Computed values

ZnO (space group P42/mnm); PBE+D3(BJ); B_0: 126 GPa; vs experimental value: ZnO (wurtzite, P63mc): bulk modulus 143 GPa
zinc-blende AlN; MACE-MPA-0 (machine-learned potential); B_0: 206 GPa; vs experimental value: AlN (wurtzite, P63mc): bulk modulus 208 GPa (powder, high-pressure XRD)
VO (space group Pm-3m); MACE-MPA-0 (machine-learned potential); B_0: 139 GPa
MgOsYLa (space group F-43m); PET-MAD-S 1.6 (machine-learned potential); B_0: 61 GPa
δ-NbN; GGA-PBE; B_0: 306 GPa; vs experimental value: bulk modulus 292 GPa (single crystal, from measured single-crystal elastic constants)
Ga3As2Sb (space group I-4m2); DFT-LDA; B_0: 66 GPa
Al3As2P (space group P3m1); DFT-LDA; B_0: 80 GPa
ordered In0.5Al0.5As0.5Sb0.5 (space group P3m1), on the lattice of InAlPSb; GGA-PBEsol; B_0: 69 GPa
HLuO2 (space group Pmn21); GGA-PBE; B_0: 107 GPa
YMg2CSb (space group P4/mmm); PET-OMAD-S (machine-learned potential); B_0: 79 GPa
TaW5 (space group Cmmm); GGA-PBE; B_0: 286 GPa
Al2PAs (space group R3m); PET-OMAD-S (machine-learned potential); B_0: 76 GPa
ordered FeCuIn0.5Al0.5 (space group P-6m2); PET-OMat-S (machine-learned potential); B_0: 111 GPa
ordered PbS0.25Se0.25Te0.5 (space group P2/m); GGA-PBE; B_0: 44 GPa
TiSSe (space group P3m1), on the lattice of HfSSe; rev-vdW-DF2; B_0: 16 GPa
TaNbW2 (space group C2/m), C2/m order with 67% unlike pairs; PET-OMat-S (machine-learned potential); B_0: 230 GPa
AlGa2ScS6 (space group R3); GGA-PBEsol; B_0: 92 GPa
CaCl2 (space group Fm-3m); GGA-PBEsol; B_0: 44 GPa
Li (space group Im-3m); AM05; B_0: 12 GPa; vs experimental value: bulk modulus 11.1 GPa (293 K)
InTe (space group C2/m), on the lattice of InSe; PBE+D3 (remark: doubtful: it relaxed to a cell whose proportions differ from the given one's by over 8%); B_0: 48 GPa; vs experimental value: InTe (I4/mcm): bulk modulus 28.7 GPa (high-pressure diffraction)
AlGa2N3 (space group P3m1); SevenNet-0 (machine-learned potential); B_0: 188 GPa
MnZrSr2O6 (space group P4/mmm); GGA-PBE (remark: not the ground state); B_0: 159 GPa
Sc2CoLi (space group Fm-3m); SevenNet-0 (machine-learned potential); B_0: 70 GPa
ordered MnSi0.25Ge0.75 (space group R3); PET-OMat-S (machine-learned potential); B_0: 111 GPa